{"compound": "FeRhNi4", "space_group": "Amm2", "method": "PBEsol", "V/N [Å³ per atom]": 11}
{"compound": "ScGa₂", "space_group": "No. 191", "method": "LDA", "electronic DOS in a window of about ±0.2 eV centered on the Fermi energy [states/eV per atom]": 0.410, "⟨v_F⟩ [10⁵ m/s]": 5.605}
{"compound": "TaS2", "space_group": "R-3m", "system": "-0.8% uniaxial strain along [1-100]", "method": "r2SCAN+SOC", "electronic DOS in a window of about ±0.2 eV centered on the Fermi energy [states/eV per atom]": 0.506, "⟨v_F⟩ [10⁵ m/s]": 5.244}
{"compound": "Tl2Au2Se3S", "space_group": "Amm2", "system": "-1.2% uniaxial strain along [010]", "method": "MACE-MPA-0 (machine-learned potential)", "remark": "without LO-TO splitting", "highest-frequency Γ mode without LO–TO splitting [cm^-1]": 291}
{"compound": "Y3PtNi2", "space_group": "P4/mmm", "method": "r²SCAN", "cell parameter a [Å]": 3.403, "c-axis length [Å]": 10.28, "D_calc [g/cc]": 8.077, "mean nearest-neighbour distance [Å]": 2.946}
{"compound": "Ca₃MgO", "space_group": "No. 221", "method": "r²SCAN", "electron-phonon coupling constant λ": 0.193, "average distance an electron travels between collisions at 300 K [nm]": 11.42}
{"compound": "Cd2Zn3SSe4", "space_group": "R3m", "system": "-1.5% biaxial strain in the (11-20) plane", "method": "HSE06", "cell parameter a [Å]": 4.081, "c-axis length [Å]": 49.88, "D_calc [g/cc]": 5.252, "mean nearest-neighbour distance [Å]": 2.449, "minimum first-shell distance around S [Å]": 2.326, "d_max from S to its first coordination shell [Å]": 2.524}
{"compound": "Mg2Cd3Te5", "space_group": "I-4m2", "system": "+2.4% uniaxial strain along [100]", "method": "r²SCAN", "V/N [Å³ per atom]": 35}
{"compound": "BiSbIn2O6", "space_group": "Pmn21", "method": "MACE-MPA-0 (machine-learned potential)", "formation enthalpy [eV per atom]": -1.5}
{"compound": "Ca₂GdO₃", "space_group": "No. 164", "method": "SCAN+rVV10", "remark": "not the ground state", "electronic DOS in a window of about ±0.2 eV centered on the Fermi energy [states/eV per atom]": 0.211, "spin polarization around the Fermi energy [%]": -6.36, "largest on-site spin moment [Bohr magnetons]": 6.955}
{"compound": "SrSnV₂O₈", "space_group": "No. 164", "system": "biaxial ε_∥ = -1.5%, (112̄0) plane", "method": "PBEsol", "V/N [Å³ per atom]": 15}
{"compound": "Ba₂Sc₂O₅", "space_group": "No. 123", "system": "under 6 GPa", "method": "PBEsol", "lowest optical phonon frequency at Γ (imaginary shown as negative) [cm^-1]": 90.88}
{"compound": "Sc₆CoPtCu₄", "space_group": "No. 12", "method": "PBEsol", "theoretical bandgap energy [eV]": 0.0}
{"compound": "In₂Ga₂SbAs₃", "space_group": "No. 160", "method": "PBEsol", "B_0 [GPa]": 57}
{"compound": "Au₂HgPbTe₄", "space_group": "No. 121", "method": "r²SCAN", "D_calc [g/cc]": 7.952, "mean nearest-neighbour distance [Å]": 2.769, "cell parameter a [Å]": 6.537, "c-axis length [Å]": 12.82, "mean distance between the lead site and the 4 closest atoms [Å]": 2.972}
{"compound": "Ta₃ZrTi₂N₆", "space_group": "No. 123", "method": "PET-OMat-S (machine-learned potential)", "remark": "without LO-TO splitting", "highest-frequency Γ mode without LO–TO splitting [cm^-1]": 611}
{"compound": "O1-NiO₂", "method": "vdW-DF2", "remark": "doubtful: it relaxed to a cell whose proportions differ from the given one's by over 8%; without LO-TO splitting", "highest-frequency Γ mode without LO–TO splitting [cm^-1]": 594}
{"compound": "Cd₅S₂SeTe₂", "space_group": "No. 119", "method": "r2SCAN+SOC", "remark": "doubtful: it includes the strain energy of another functional's geometry", "formation enthalpy [eV per atom]": -0.7}
{"compound": "Sr₂Cu₂InSi", "space_group": "No. 99", "method": "PBEsol", "remark": "doubtful: two programs disagree under PBEsol", "Hill-averaged Poisson ratio": 0.287, "polycrystalline shear wave velocity [km s⁻¹]": 2.089, "elastic Debye temperature θ_D [K]": 243.1}
{"compound": "SiSn", "space_group": "Imm2", "system": "-4.5% uniaxial strain along [001]", "method": "MACE-MPA-0 (machine-learned potential)", "V/N [Å³ per atom]": 28}
{"compound": "BaCuZnIn", "space_group": "No. 160", "method": "SevenNet-0 (machine-learned potential)", "formation enthalpy [eV per atom]": -0.2}
{"compound": "Cd₃Zn₃S₄Se₂", "space_group": "No. 156", "method": "PBEsol", "remark": "without LO-TO splitting", "highest-frequency Γ mode without LO–TO splitting [cm^-1]": 330}
{"compound": "OsO4", "space_group": "I-42m", "system": "at 6 GPa", "method": "r2SCAN+D3(BJ)", "V/N [Å³ per atom]": 13, "observed": "OsO4 (C2) at ambient pressure: volume 16.43 Å³/atom (diffraction)"}
{"compound": "SnCd₃S₂Se₂", "space_group": "No. 160", "method": "r²SCAN", "V/N [Å³ per atom]": 23}
{"compound": "K₂CdSnS₄", "space_group": "No. 121", "method": "r²SCAN", "remark": "without LO-TO splitting", "highest-frequency Γ mode without LO–TO splitting [cm^-1]": 355}
{"compound": "Rh₂Ni₃", "space_group": "No. 139", "method": "r²SCAN", "remark": "doubtful: two programs disagree under PBEsol", "magnetic moment [Bohr magnetons per atom]": 0.9}
{"compound": "MgCd₂S₂Se", "space_group": "No. 44", "system": "under 1 GPa", "method": "LDA", "V/N [Å³ per atom]": 24}
{"compound": "ZrAs₂O₆F₂", "space_group": "No. 164", "method": "r2SCAN+D3(BJ)", "V/N [Å³ per atom]": 15}
{"compound": "ordered Hf₀.₅Zr₁.₅Hg", "space_group": "No. 99", "method": "r²SCAN", "D_calc [g/cc]": 10.65, "mean nearest-neighbour distance [Å]": 3.054, "cell parameter a [Å]": 3.378, "c-axis length [Å]": 11.66, "mean distance between the mercury site and the 8 closest atoms [Å]": 3.058}
{"compound": "HfTa₂Nb₃C₆", "space_group": "No. 123", "method": "PBEsol", "electronic DOS in a window of about ±0.4 eV centered on the Fermi energy [states/eV per atom]": 0.332, "arithmetic mean of the Voigt and Reuss shear moduli [GPa]": 218.6, "Hill-averaged Young's modulus [GPa]": 532.9, "C11 [GPa]": 586.8, "C12 [GPa]": 241.4, "C13 [GPa]": 116.7}
{"compound": "Pt₂ZnB", "space_group": "No. 74", "method": "HSE12s", "electronic DOS in a window of about ±0.4 eV centered on the Fermi energy [states/eV per atom]": 0.197}
{"compound": "MgZn2Se3", "space_group": "P-4m2", "method": "LDA", "remark": "doubtful: it includes the strain energy of another functional's geometry", "formation enthalpy [eV per atom]": -0.8}